Simulation summary

* tetragonal Ir5 Mg1 Mo4 (110) surface (P4/mmm), 7.8 Å thick: HSE06 work function 4.69 eV
* rhombohedral Ag7 Cu2 (0001) surface (R-3), 13.6 Å thick: PBEsol surface energy 0.97 J/m2
* monoclinic ordered GaTe0.5Se0.25S0.25 (Pm): HSE06+D3 calculated band gap 1.20 eV
* YScAl2N4 (R3m), (11-20) surface, 7.8 Å film: HSE06 electron affinity 1.95 eV
* monoclinic C1 F1 Sr1 (C2/m): PBEsol volume 17.3 Å³/atom
* triclinic As1 Cd1 P1 Sn1 (P1), neutral arsenic antisite on the cadmium site (As_Cd), supercell of 32 atoms: r2SCAN+D3(BJ) calculated gap between filled and empty levels 0.000 eV
* cubic Ag1 In1 Sn1 (F-43m): WC elastic constant C44 12.94 GPa, Poisson's ratio (Hill average) 0.407, longitudinal speed of sound in a polycrystal 3.213 km/s, transverse speed of sound in a polycrystal 1.273 km/s, elastic Debye temperature 147.7 K
* tetragonal Co1 Fe6 Ni1 Pt2 (110) surface (P4mm), 7.7 Å thick: LDA (remark: doubtful: it includes the strain energy of another functional's geometry) surface energy 2.97 J/m2
* monoclinic In2 Mg1 (010) surface (Cm), 8.4 Å thick: HSEsol work function 3.59 eV
* tetragonal Ag2 Al1 B1 O4 (I-4): r2SCAN+rVV10 electron effective mass 0.39 m_e
* tetragonal P1 S2 Sc4 Si1 (100) surface (I-4m2), 10.5 Å thick: HISS calculated band gap 0.00 eV
* orthorhombic Re6 Si1 Ta3 V2 (Cmmm): PBEsol density of states within about 0.4 eV of the Fermi level 0.441 states/eV per atom, energy of mixing from V5Re6Si and Ta5Re6Si in the Cmmm structure 35.34 meV/atom
* rhombohedral Bi6 Ca8 Sr1 (10-11) surface (R-3), 14.8 Å thick: HSE06 ionization potential 3.57 eV
* Ir4RhAl5 (P4/mmm), (110) surface, 6.3 Å film: r2SCAN work function 5.05 eV
* monoclinic S1 Se4 Te1 Ti3 (Cm): vdW-DF-cx (remark: doubtful: it includes the strain energy of another functional's geometry) formation energy -1.22 eV/atom
* monoclinic Bi1 Ca1 Cl1 S2 (C2/m): PBEsol volume 25.7 Å³/atom
* trigonal As3 Nb1 P3 Ta5 (P3m1), neutral oxygen interstitial (O_i), 36-atom host supercell, chemical potentials taken from the elemental phases: MACE-MPA-0 (machine-learned potential) formation energy -1.46 eV
* tetragonal As2 Co2 La1 (101) surface (I4/mmm), 3.7 Å thick: PBEsol work function 4.62 eV
* hexagonal indium monobismuthide (InBi) (P-6m2), (11-20) face, 12.0 Å thick: PBEsol surface energy 0.48 J/m2
* MgScPd4Ga2 (R-3m), neutral Sc vacancy, 32-atom cell, from the pure elements: PET-OMAD-S (machine-learned potential) formation energy 2.57 eV
* PtAg3Zn4 (P4/mmm): HSE06 calculated band gap 0.00 eV
* monoclinic C1 Ge2 Si3 (Cm), neutral silicon monovacancy (V_Si) (site 3 of 3), 36-atom host supercell, chemical potentials taken from the elemental phases: PET-OMat-S (machine-learned potential) formation energy 2.82 eV
* rock-salt SnTe (Fm-3m): BEEF-vdW shear modulus (Hill average) 25.75 GPa, Young's modulus (Hill average) 62.61 GPa, Poisson's ratio (Hill average) 0.216 [measured: shear modulus 19.7 GPa (ultrasonic pulse echo), Young's modulus 51.2 GPa (ultrasonic pulse echo), Poisson's ratio 0.267 (isotropic average of measured elastic constants)]
* ZnCd3SSeTe2 (Pm): PBEsol mean distance from Cd to its 4 nearest neighbours 2.690 Å, mean distance from Zn to its 4 nearest neighbours 2.547 Å
* monoclinic Cl1 H2 O2 Yb1 (010) surface (P21/m), 7.0 Å thick: PBEsol surface energy 0.53 J/m2
* trigonal Cu2 In3 Y3 (P31m), neutral indium antisite on the copper site (In_Cu), 24-atom host supercell, chemical potentials taken from the elemental phases: r2SCAN+SOC formation energy -0.02 eV
* tetragonal Mo2 Nb1 (001) surface (I4/mmm), 19.1 Å thick: HSE06 calculated band gap 0.00 eV
* Sc2AgAuAl2 (P3): AM05 density of states within about 0.4 eV of the Fermi level 0.444 states/eV per atom
* tetragonal ordered BeSn0.5Ge0.5P2 (I-4): LDA electron effective mass 0.35 m_e
* YGaGe (P3m1), neutral Ge vacancy, 24-atom cell: optB88-vdW density of states within about 0.4 eV of the Fermi level 0.348 states/eV per atom
* monoclinic ordered Na1.5Li0.5MnBr2Cl2 (Pm): r2SCANh (remark: doubtful: it includes the strain energy of another functional's geometry) energy of mixing from Li2MnBr2Cl2 and Na2MnBr2Cl2 in the Pmm2 structure 3.378 meV/atom
* Ag2GeS2Se (Cmc21), (100) surface, 11.8 Å film: HSE12s calculated band gap 2.16 eV